Computed values

[r²SCAN+rVV10] Na2TlRuCl8 (space group P2/m, monoclinic): V/N = 24 Å³/atom
[r2SCAN] Sc6SnSe3 (space group P21/m, monoclinic): V/N = 22 Å³/atom
[r2SCAN] CsFSI (CsNS2O4F2) (space group P21/c, monoclinic): V/N = 18 Å³/atom
[r2SCAN] V2RhPd3 (space group Pmm2, orthorhombic): V/N = 14 Å³/atom
[r2SCAN] Tl2Ca3O6 (space group Pbam, orthorhombic): V/N = 14 Å³/atom [experiment: volume 14.08 Å³/atom (diffraction)]
[r2SCAN] Zr6Pd7Al16 (space group Fm-3m, cubic): V/N = 16 Å³/atom
[r2SCAN] LaCuNb2O7Cl (space group P4/mmm): V/N = 15 Å³/atom
[r2SCAN] Sc2Co3Ru (space group R-3m, rhombohedral): V/N = 14 Å³/atom
[r²SCAN+rVV10] Ba2CaIr (space group Immm): V/N = 42 Å³/atom
[r²SCAN+rVV10] C3H2AgN3O3 (space group P21/c): V/N = 10 Å³/atom [experiment: volume 10.84 Å³/atom (123 K, diffraction)]
[r2SCAN] V13Mo3 (space group Amm2, orthorhombic): V/N = 14 Å³/atom
[r2SCAN] NaY2BiO6 (space group R3, rhombohedral): V/N = 14 Å³/atom